First-principles data

r²SCAN predicts that a neutral Ti vacancy (V(Ti)) (site 1 of 2) in TiSrO3 (P6_3/mmc, hexagonal) (30-atom supercell) has a highest spin moment of any atom of 0.454 Bohr magnetons.
LDA predicts that a neutral Al vacancy (V(Al)) (next to 3 As and 1 Sb) in Al2In4As3Sb3 (P1, triclinic) (24-atom supercell) has a computed ε(lowest unoccupied) − ε(highest occupied) of 0.000 eV.
rev-vdW-DF2 predicts that a 2D sheet of BiNbCl (P3m1, trigonal) (4-layer stack) has a cleavage energy E_cl of 0.30 J m⁻².
PBE+D3(BJ) predicts that a neutral Ge vacancy (V(Ge)) in quartz-type GeO2 (27-atom supercell) has a net spin magnetic moment per cell of 4 Bohr magnetons and a highest spin moment of any atom of 0.824 Bohr magnetons.
PBE+D3(BJ) gives Sn3MgO4 (Amm2, orthorhombic) a V/N of 17.2 Å³ per atom.
LDA predicts that a (100) slab of CuLaOS (P4/nmm, tetragonal) (5.9 Å thick) (remark: doubtful: it includes the strain energy of another functional's geometry) has a specific surface energy of 1.05 J m⁻².
GGA-PBE predicts that a (110) slab of BiLiPd2 (Fm-3m, cubic) (4.6 Å thick) (remark: doubtful: it includes the strain energy of another functional's geometry) has a specific surface energy of 0.65 J m⁻².
rigid-ion Morse (force field) predicts that Zn3Mg4O7 (C2/m, monoclinic) has an arithmetic mean of the Voigt and Reuss shear moduli of 105.9 GPa, a VRH Young's modulus of 264.9 GPa, a ν_VRH of 0.251, a polycrystalline longitudinal elastic wave velocity v_l of 7.856 km/s, a shear sound speed (polycrystalline) of 4.532 km/s and a Debye temperature from elastic constants of 711.7 K.
GGA-PBEsol predicts that Zn3LiNaTe4 (P-43m, cubic) has a highest Gamma-point phonon wavenumber of the calculated cell of 376.0 cm⁻¹ and an enthalpy of mixing ΔH_mix from the P-43m end members Na2Zn3Te4 and Li2Zn3Te4 of 5.219 meV per atom.
LDA gives a (100) slab of V2Nb3TaC6 (C2/m, monoclinic) (9.2 Å thick) a DOS near E_F (about ±0.2 eV) of 0.461 states/eV per atom.
PBE+D3 predicts that a (100) slab of Sn3PbO8 (Cmmm, orthorhombic) (10.2 Å thick) has an electron affinity of 6.63 eV.
vdW-DF2 predicts that a (110) slab of D1a Ni4Mo (4.1 Å thick) has a computed E_g of 0.00 eV. In experiments on bulk Ni4Mo (I4/m), the band gap is 0 eV (metallic, no gap).
GGA-PBE predicts that a (10-10) film of SnCu (about 11 Å thick, with Pt for the outermost Sn) has a DOS near E_F (about ±0.2 eV) of 0.356 states/eV per atom.
GGA-PBE gives N incorporated on the O sublattice (N(O)) in HfSrCO (R3m, rhombohedral) (1 in every 7 substituted) a lattice parameter a of 3.425 Å, a c-axis lattice parameter of 17.93 Å, a mean dopant–neighbour distance over the 6 closest atoms of 2.469 Å and a change in cell volume per atom of 0.055 %.
r²SCAN gives a (11-20) slab of Nb2CSb MAX phase (8.3 Å thick) a computed E_g of 0.00 eV.
GGA-PBEsol predicts that a (11-20) slab of Al2AsSb (R3m, rhombohedral) (14.6 Å thick) has an electron affinity of 4.52 eV.
PW91 predicts that AuRbI2Br (P-1, triclinic) (remark: doubtful: it includes the strain energy of another functional's geometry) has a formation energy from the elements of -0.85 eV per atom.
PBE+D3(BJ) gives a (110) slab of chalcopyrite CaGeN2 (7.7 Å thick) a specific surface energy of 1.68 J m⁻².
GGA-PBE predicts that neutral Co on the Ni site (Co(Ni)) in NiCoF4 (Cmmm, orthorhombic) (24-atom supercell) has a mean radial shift ⟨Δr⟩ of the defect's first neighbours (negative if inward) of 0.017 Å and a largest displacement of a host atom of 0.028 Å.
GGA-PBE gives CaCu5-type SrCu5 (P6/mmm) a DOS near E_F (about ±0.4 eV) of 0.406 states/eV per atom.
GGA-PBEsol gives a (10-10) slab of GaTi2 (P6_3/mmc, hexagonal) (7.8 Å thick) a DOS near E_F (about ±0.2 eV) of 1.619 states/eV per atom.
EAM (force field) predicts that Cu2Co (I4/mmm, tetragonal) has a C44 of 84.47 GPa, a ν_VRH of 0.308, a polycrystalline longitudinal elastic wave velocity v_l of 4.793 km/s, a shear sound speed (polycrystalline) of 2.523 km/s and a Debye temperature from elastic constants of 371.0 K.
PBE+D3 gives a (11-20) slab of AlGa2P2Sb (P3m1, trigonal) (8.0 Å thick) a VBM depth below vacuum of 4.90 eV.
HSE06@PBE gives TaLaO4 (I-4m2, tetragonal) a computed E_g of 4.19 eV.
HSE03 gives a 2D sheet of GaIn2Al3Se6 (remark: doubtful) a VBM depth below vacuum of 6.24 eV.
PBE+D3 gives Mg2ZnO3 (P-3m1) (under +1.2% of biaxial strain in the (0001) plane ({111} on the underlying cubic axes)) a computed max. energy gap near E_F of 3.365 eV and a computed ε(lowest unoccupied) − ε(highest occupied) of 3.365 eV.
GGA-PBE gives a (010) slab of WNbCN (Cm, monoclinic) (8.7 Å thick) a work function Φ of 4.23 eV.
non-SCC DFTB (tight binding) gives α-cristobalite SiO2 (P41212) a V/N of 13.5 Å³ per atom. In experiments on SiO2 (P41212), the volume is 14.35 Å³/atom (diffraction).
SCAN predicts that LiNaO8Cl2 (Amm2, orthorhombic) (remark: doubtful: the cell isn't fully relaxed) has a hole eff. mass (directional harmonic avg.) of 3.800 m_0.
HSE06@PBE predicts that a (010) slab of NbBiO4 (P2/c, monoclinic) (11.5 Å thick) has a VBM depth below vacuum of 7.85 eV.
GGA-PBEsol predicts that Hf2ZrVN4 (Cmmm) has a ρ_calc of 10.61 g/cc, a mean nearest-neighbour distance of 2.191 Å, a lattice parameter a of 6.228 Å, a cell parameter along the b axis of 8.857 Å, a c-axis lattice parameter of 3.150 Å and a mean separation ⟨d⟩ between hafnium and its 6 closest neighbors of 2.215 Å.
RPBE+D3 predicts that the (11-20) surface of InGaNSb (P3m1) (3.9 Å film) has an electron affinity of 3.08 eV.